Simulation summary

Task: estimate the vdW-DF-C09 result for SnInSr (P6_3/mmc).
Answer: shear modulus (Hill average) 21.72 GPa, Young's modulus (Hill average) 54.56 GPa, elastic constant C11 72.59 GPa, elastic constant C12 36.33 GPa, elastic constant C13 23.50 GPa and elastic constant C33 42.33 GPa

Q: What does DFT (PBEsol) give for Sn6S3Se2Te (P4/mmm) (remark: doubtful: it includes the strain energy of another functional's geometry)?
A: The formation energy is -0.43 eV/atom.

Q: What does SCAN give for In3AlP2Bi2 (R3m) (on the lattice of In3AlP2Sb2)?
A: The computed band gap is 0.00 eV.

Task: estimate the r2SCAN meta-GGA result for LuYAl2O6 (Imm2) (on the lattice of LaYAl2O6).
Answer: mean distance to the nearest neighbour 1.986 Å and mean distance from the Lu site to its 12 nearest neighbours 2.671 Å

Task: estimate the DFT-LDA result for BiTaTe4 (P-6m2) (-2.25% uniaxial strain along [11-20]).
Answer: computed band gap 0.00 eV

Task: estimate the DFT-LDA result for ferrite (Fe).
Answer: density of states within about 0.2 eV of the Fermi level 1.027 states/eV per atom, mean Fermi velocity 3.957 10⁵ m/s, spin polarisation near the Fermi level 43.59 % and largest spin moment on one atom 2.137 μB
Experiment gives it an ordered moment of 2.2 μB (for Fe, polarized neutron diffraction).

Task: estimate the r2SCAN meta-GGA result for Mo5W3N8 (P3m1) (at 6 GPa).
Answer: density of states within about 0.4 eV of the Fermi level 0.344 states/eV per atom

Task: estimate the PET-OMAD-S+D3(BJ) (machine-learned potential) result for Mg3Zn5O8 (Pm) (-2% uniaxial strain along [001]).
Answer: volume 11.6 Å³/atom

Task: estimate the r2SCAN meta-GGA result for Rb5CuSe3 (P-62m) (+1% biaxial strain in the (11-20) plane).
Answer: mean electron effective mass 0.29 m_e

Task: estimate the DFT (PBE) result for CuO (P4_2/mmc) (-1.5% biaxial strain in the (001) plane) (remark: doubtful).
Answer: mean in-plane stress, positive in tension -3.137 GPa

Q: What does MACE-MPA-0 (machine-learned potential) give for NiCoFeMn (Pmm2) (-0.8% uniaxial strain along [100])?
A: The volume is 11.4 Å³/atom.

Q: What does PET-MAD-S 1.6 (machine-learned potential) give for Ga2AlAsSb2 (Imm2) (-3% biaxial strain in the (001) plane)?
A: The volume is 26.0 Å³/atom.

Task: estimate the PBE+D3(BJ) result for NbCl5 (P21/c).
Answer: density 2.525 g/cm³, mean distance to the nearest neighbour 2.293 Å and β of the conventional cell 118.0 °
Experimentally, NbCl5 (C2/m) has a density of 2.77 g/cm³.

Task: estimate the SevenNet-0 (machine-learned potential) result for anatase-type SnO2 (I4_1/amd).
Answer: volume 14.2 Å³/atom
When SnO2 (P42/mnm) is measured, the volume is 11.92 Å³/atom (diffraction).

Task: estimate the PET-OMat-S+D3(BJ) (machine-learned potential) result for In2Sc3N5 (I4/mmm) (remark: without LO-TO splitting).
Answer: highest zone-center phonon frequency 621 cm-1

Q: What does DFT-LDA give for a sheet of KI (on the lattice of TlI) (remark: without LO-TO splitting)?
A: The highest zone-center phonon frequency is 130 cm-1.

Q: What does MACE-MPA-0 (machine-learned potential) give for Sn2NiPtTi2 (R3m)?
A: The lowest optical phonon at the zone centre (negative if imaginary) is 85.60 cm⁻¹.

Task: estimate the DFT (PBEsol) result for monoclinic HfO2 (P21/c) (+2% uniaxial strain along [010]).
Answer: computed band gap 4.02 eV
As measured, unstrained HfO2 (monoclinic, P21/c) has a band gap of 5.8 eV.

Q: What does rev-vdW-DF2 give for MoWO6 (Pm) (-1% biaxial strain in the (001) plane) (remark: doubtful)?
A: The hole mass (harmonic mean over directions) is 1.737 m_e.

Q: What does DFT (PBE) give for CuLiF2 (P4/mmm)?
A: The lowest optical phonon at the zone centre (negative if imaginary) is -165.9 cm⁻¹.

Task: estimate the GFN1-xTB (tight binding) result for Mo3TaS8 (Imm2) (-0.5% uniaxial strain along [001]).
Answer: volume 17.4 Å³/atom

Task: estimate the DFT (PBEsol) result for NbInO2Te2 (P2_1).
Answer: shortest distance from O to its first shell of neighbours 1.826 Å and longest distance from O to its first shell of neighbours 1.969 Å

Task: estimate the HSE06@PBE result for ZnCd3S4 (P-43m) (+1.5% shear strain between [001] and [110]).
Answer: computed smallest direct gap 2.286 eV

Task: estimate the DFT (PBE) result for PdPtSi2 (Pmn2_1) (+2.4% uniaxial strain along [100]).
Answer: volume 15.3 Å³/atom

Q: What does MACE-MPA-0 (machine-learned potential) give for PdPtTi2Si4 (Pm) (remark: doubtful: it relaxed to a cell whose proportions differ from the given one's by over 8%)?
A: The volume is 15.7 Å³/atom.

Q: What does DFT (PBEsol) give for Fe3C (Pnma) (+1.5% biaxial strain in the (100) plane)?
A: The spin polarisation near the Fermi level is -10.39 % and the largest spin moment on one atom is 1.803 μB.

Q: What does DFT (PBEsol) give for alpha-VSO5 (spins ferromagnetic)?
A: The formation energy is -1.76 eV/atom.
In the lab, VSO5 (phase not stated) shows a formation enthalpy of -1309 kJ/mol (298 K).

Q: What does HSE06 hybrid DFT give for Al2Ga2Sb3P (P3m1) (-1.5% biaxial strain in the (0001) plane) (remark: doubtful: it includes the strain energy of another functional's geometry)?
A: The energy relative to the unstrained cell is 8.194 meV/atom.

Q: What does DFT-LDA give for TaTiSi2 (Pmm2)?
A: The formation energy is -0.46 eV/atom.

Q: What does GW (G₀W₀@PBE) give for zinc-blende ZnSe (F-43m) (+3% biaxial strain in the (001) plane)?
A: The computed band gap is 2.10 eV.
When unstrained ZnSe (F-43m) is measured, the band gap is 2.7 eV (bulk).

Q: What does GW (G₀W₀@PBE) give for Mo3WTe8 (Pmm2) (+0.8% biaxial strain in the (010) plane) (remark: doubtful: the step to a band edge, which was taken from another method's bands, may not hold here)?
A: The computed band gap is 0.94 eV.

Task: estimate the r2SCAN meta-GGA result for BiGe2SbSe5 (P3m1) (remark: doubtful: it includes the strain energy of another functional's geometry).
Answer: formation energy -0.25 eV/atom